Computed values

[vdW-DF-C09] VTe3 (P21/m): net spin moment = 0.1 μ_B/atom
[TM] Cu4MnTe2Se2 (C2): net spin moment = 0.4 μ_B/atom
[BLYP] MnHfSb2 (P-3m1), (10-10) surface, 13.7 Å film: net spin moment = 0.9 μ_B/atom
[HSEsol] USbSe (P4/nmm): net spin moment = 1.0 μ_B/atom [observed: saturation moment per atom 0.56 μB (5 K, spontaneous moment from easy-axis magnetisation)]
[LDA] ScU3Re8 (P3m1): net spin moment = 0.1 μ_B/atom
[PBEsol] FeCo4Pt, (10-10) film, approximately 10 Å thick, with Ni on the outermost Co sites: net spin moment = 1.4 μ_B/atom
[PBEsol] Fe5Co3Pt2 (P4/mmm), (101)-oriented surface, 10.8 Å thick film: net spin moment = 2.0 μ_B/atom
[MS1] Rh2CoSn (I4/mmm), (100)-oriented surface, 8.0 Å thick film: net spin moment = 0.6 μ_B/atom